Calculated properties

Compound  Space group  System  Method  V/N [A^3/atom]  experimental value
Ag2SnAsSe4  P1  -  r²SCAN  23.4  -
TiV₂Mo  Immm  -  GGA-PBEsol  14.3  -
Na2NiCuAs2  P-6m2  -  GGA-PBEsol  19.7  -
IrSnSe  P21/c  -  PET-OMat-S (machine-learned potential)  20.9  -
Mg₂Cd₂CoCu₃  P4mm  (1+1) SL  r²SCAN  15.3  -
Co₅Pd  P6̄m2  -  GGA-PBEsol  11.2  -
Ta₂NiRh  Pmm2  (1+1) SL  vdW-DF3-opt2  15.0  -
SrAgIn₂Sn  I4mm  -  r²SCAN  27.1  -
SrMgNi₂Si₂  P3̄m1  -  SevenNet-0 (machine-learned potential)  17.5  -
MgGeSbAs  I212121  3 + 3 superlattice  GGA-PBEsol  27.7  -
CaLaCu2Si4  Amm2  -  GGA-PBEsol  17.7  -
BaAuSi  P6̄m2  -  SevenNet-l3i5 (machine-learned potential)  27.8  -
Fe2C  Pnnm  -  GGA-PBEsol  9.1  -
SnGeS₂  Pmc2₁  (1+1) SL  rev-vdW-DF2  22.7  -
La₂CuAuIn₂Ga₄  Pmm2  (1+1) SL  r²SCAN  21.4  -
YSiGe  P6/mmm  (3+3) SL  r2SCAN+D3(BJ)+SOC  20.0  -
zircon-type ScPO₄  -  -  GGA-PBEsol  10.5  volume 10.43 Å³/atom (diffraction)
Ti₆MoFe  Pm3̄  -  GGA-PBEsol  15.1  -
Fe₆AlCd  Pm3̄  (1+1) SL  MACE-MPA-0 (machine-learned potential)  13.1  -
In2GaAlSb4  Cm  -  LDA  31.2  -
YNi₂Ge₂  P4/nmm  -  r²SCAN  15.7  -
CuAlBr₄  I4̄  -  r²SCAN  29.5  CuAlBr4 (P-42c): volume 29.04 Å³/atom (293 K, diffraction)
A15 V₃Si  Pm3̄n  -  HSE06  12.7  volume 13.03 Å³/atom (diffraction)
NaCuClI  P3m1  -  PET-OMat-S (machine-learned potential)  29.4  -